DFT results

We ran GGA-PBEsol on a neutral N-on-As antisite (site 1 of 2) in In4NAs2Sb (R3m) (32-atom cell, from the pure elements) and found that its defect formation enthalpy ΔH_f is 1.22 eV.
When a neutral Te-site vacancy (V_Te) (site 2 of 2) in SrPdTe (strontium palladium telluride) (P6̄m2) (36-site supercell) is calculated with HSE, the near-Fermi-level density of states (DOS, window half-width ≈ 0.4 eV) is 0.032 states/eV per atom.
We ran GGA-PBEsol on half-Heusler ZrCoBi and found that its isotropic shear modulus μ (Hill approximation) is 69.72 GPa, its VRH Young's modulus is 178.2 GPa, its elastic modulus C11 is 261.2 GPa, its elastic modulus C12 is 70.17 GPa, its elastic modulus C44 is 56.37 GPa and its Poisson's ratio (Voigt–Reuss–Hill average) is 0.278. As measured, it has a Poisson's ratio of 0.278 (polycrystal, 295 K, ultrasonic speeds of sound).
We ran r²SCAN on YSO(110) surface (Cmce) (film 10.2 angstroms in thickness) and found that its electron affinity (EA) is 2.26 eV.
We ran HSE on the (110) surface of V2WFe (Fm-3m) (4.2 Å film) and found that its work function φ is 4.59 eV.
When ordered Ge₀.₂₅Si₀.₇₅(110) surface (I4̄2d) (3.9-Å-thick slab passivated with hydrogen) is calculated with HSE, the computed band gap is 2.84 eV.
When Mo₂Co₃Si₄ (molybdenum cobalt silicide) (Imm2) is calculated with MACE-MPA-0 (machine-learned potential), the E_f is -0.26 eV atom⁻¹.
When MgLi₂SiS₄ (I4̄2m) is calculated with DFT-LDA, the cell volume per atom is 19.1 A^3/atom.